Computed values

crystal; space group; case; measured; functional; remark; result
Hf4ZrS8Te2; C2/m; external pressure of 1.5 GPa; -; r2SCAN+D3(BJ); -; "unit cell dimension a 22.14 Å; b-axis lattice constant 3.669 Å; lattice parameter c 8.923 Å; crystal density 6.243 g/cc; average nearest-neighbor distance 2.552 Å; distance from tellurium to the closest atom in its first coordination shell 2.847 Å"
BaPd2Si; P63/mmc; -; -; TM; -; N(E) within ~0.2 eV of E_F 0.639 states/eV per atom
cubic perovskite LaAlO3; -; +1% biaxial strain parallel to (001); -; DFT (LDA); -; "strain energy per atom 2.463 meV atom⁻¹; mean in-plane normal stress in the tension-positive convention 4.123 GPa"
Ba2SrHf3O9; Cmmm; -; -; SevenNet-l3i5 (machine-learned potential); -; volume 14.6 Å^3/atom
rock-salt SnS; Fm-3m; -; SnS (Pnma): formation enthalpy -100 kJ/mol (298 K); mBEEF; -; ΔH_f -0.32 eV per atom
PdNiSn2; P4mm; +4.5% biaxial strain parallel to (001); -; PET-OMat-S (machine-learned potential); -; "strain energy per atom 31.10 meV atom⁻¹; mean in-plane normal stress in the tension-positive convention 5.746 GPa"
CuFeBi; P4/nmm; -; -; DFT-PBEsol; doubtful; "magnetocrystalline anisotropy energy (positive for an easy axis) -0.226 meV atom⁻¹; magnetocrystalline anisotropy constant K (K > 0 for an easy axis) -2.159 MJ/m³"
MoV2C; Cmcm; -; -; PET-OMat-S (machine-learned potential); -; bulk modulus B 274 GPa
In5P2As2Sb; C2; -; -; r2SCAN+D3(BJ); doubtful: it includes the strain energy of another functional's geometry; ΔH_f -0.33 eV per atom
HfWMn4; F-43m; uniaxially strained by +4.5% along [111], zero transverse strain; -; DFT-r2SCAN; doubtful: the average over energy may be far from the value at the Fermi level itself, and can even change the other way; N(E) within ~0.2 eV of E_F 1.526 states/eV per atom
n = 2 Ruddlesden–Popper Sr3Ti2O7; -; -0.75% biaxial strain parallel to (100); unstrained Sr3Ti2O7 (I4/mmm): volume 12.92 Å³/atom (diffraction); DFT-PBEsol; -; volume 12.6 Å^3/atom
cubic BaSi2; -; +2.4% biaxial strain parallel to (001); "unstrained BaSi2 (orthorhombic, BaSi2 type, Pnma): band gap 1.3 eV (300 K, indirect; one of two listed values)"; WC; -; computed band gap 0.00 eV
Ag5Al4; Immm; +2.4% biaxial strain in the (010) plane, other dimensions held; -; LAK; -; computed band gap 0.00 eV
Sn2S3Se; P3m1; +3% biaxial strain in the (0001) plane, other dimensions held; -; r2SCAN+D3(BJ); -; "average nearest-neighbor distance 2.631 Å; distance from sulfur to the closest atom in its first coordination shell 2.614 Å; first-shell S bond distance (max.) 2.619 Å"
Hf3WCo2Ge3; Amm2; -; -; DFT-PBEsol; -; "N(E) within ~0.2 eV of E_F 0.539 states/eV per atom; Voigt–Reuss–Hill shear modulus 95.37 GPa; VRH Young's modulus 244.9 GPa; Poisson's ratio (Hill) 0.284; longitudinal wave velocity of the polycrystalline aggregate 4.999 km/s; transverse acoustic velocity v_T in polycrystalline form 2.746 km/s"
alpha-CF4; -; external pressure of 8 GPa; -; mBEEF; -; computed lowest direct bandgap 11.65 eV